revPBE predicts that Cd₄P₂I₃ in #61 has a cell volume per atom of 31.6 A^3/atom. Experimentally, it has a volume of 28.83 Å³/atom (diffraction).
revTPSS gives NaB₃O₅ in #14 a lattice parameter a of 9.167 Å, a b lattice parameter of 11.096 Å, a unit cell dimension c of 12.164 Å and an angle between the a and c axes of 90.76 deg.
optB86b-vdW gives γ-LiAlO₂ a cell volume per atom of 10.6 A^3/atom. When it is measured, the volume is 10.43 Å³/atom (345 K, diffraction).
GLLB-SC gives LBO (LiB3O5) in Pna21 (on the r2SCAN structure) a calculated bandgap of 10.74 eV. When it is measured, the optical gap is 8.0 eV (single crystal, absorption edge at 155 nm).
revPBE+D3 predicts that CsSc(SeO3)2 in Pnma has a calculated bandgap of 4.29 eV. In experiments on it, the optical gap is 5.2 eV (298 K, UV-vis diffuse reflectance).
PBE0 predicts that Ca₅(BO₃)₃F in #8 has a calculated minimum vertical gap between the valence and conduction bands of 6.73 eV.
RPA gives rutile-type MnF₂ (r2SCAN+U relaxed structure) a bulk modulus of 98 GPa. Experimentally, MnF2 (P42/mnm) has a bulk modulus of 88.3 GPa (single crystal, Voigt-Reuss-Hill average of measured single-crystal constants).
RPBE predicts that hexagonal WC in #187 has a lattice parameter a of 2.933 Å and a unit cell dimension c of 2.857 Å. In experiments on WC (P-6m2), a = 2.906, c = 2.837 Å (simple hexagonal, 298 K).
rVV10 predicts that NaCl-type AgF has a cell volume per atom of 15.4 A^3/atom. Experimentally, it has a volume of 14.89 Å³/atom (diffraction).
SCAN gives HgIn2Se4 in I-4 a calculated minimum vertical gap between the valence and conduction bands of 0.90 eV. In experiments on it, the band gap is 1.45 eV.
MS2 gives B2 ScIr a cell volume per atom of 16.4 A^3/atom. As measured, it has a volume of 16.48 Å³/atom (diffraction).
r2SCAN+D3 gives zircon-type LuVO₄ (remark: the highest polar mode's) an ωTO(Γ) of 834 cm-1.
HSE06+D3 predicts that antifluorite K₂Te has a calculated bandgap of 3.15 eV.
r2SCAN+D3 predicts that rock-salt AgCl in Fm-3m has a cell volume per atom of 20.8 A^3/atom. Measurements on it find a volume of 21.33 Å³/atom (diffraction).
PBE gives Ba2TbNbO6 in I4/m a static dielectric constant ε0 of 55.5. As measured, Ba(Tb0.5Nb0.5)O3 (alloy, complex perovskite) has a static permittivity of 39 (at microwave frequency).
PBE gives orthorhombic TmFeO₃ a cell volume per atom of 11.1 A^3/atom. As measured, TmFeO3 (Pnma) has a volume of 11.10 Å³/atom (diffraction).
OFR2 gives rock salt PbTe a calculated minimum vertical gap between the valence and conduction bands of 0.91 eV. When it is measured, the smallest direct gap is 0.32 eV (rocksalt, 300 K, direct).
optB88-vdW predicts that EuB₆ in #221 has a cell volume per atom of 10.2 A^3/atom. In experiments on it, the volume is 10.51 Å³/atom (diffraction).
PBE0 predicts that 3C-SiC in #216 has a ΔEf of -0.28 eV atom⁻¹. In the lab, it shows a formation enthalpy of -62.7 kJ/mol (3C, 298 K).
rVV10 gives CuAlTe₂ in #122 a cell volume per atom of 28.6 A^3/atom.
r2SCAN+rVV10 gives Heusler Mn2VAl in Fm-3m a lattice parameter a of 6.032 Å. In experiments on Mn2VAl (Fm-3m), a = 5.874 Å (L21, 298 K).
r2SCAN0 gives delta-YH2 in Fm-3m a lattice parameter a of 5.192 Å. When it is measured, a = 5.205 Å (CaF2 type).
revPBE+D3 gives trirutile ZnSb₂O₆ a calculated minimum vertical gap between the valence and conduction bands of 0.82 eV. As measured, ZnSb2O6 (P42/mnm) has a band gap of 3.31 eV (single crystal, 295 K, UV-vis absorption edge).
PBEsol gives defect chalcopyrite CdIn₂Te₄ in #82 a cell volume per atom of 34.5 A^3/atom. As measured, CdIn2Te4 (I-4) has a volume of 34.10 Å³/atom (diffraction).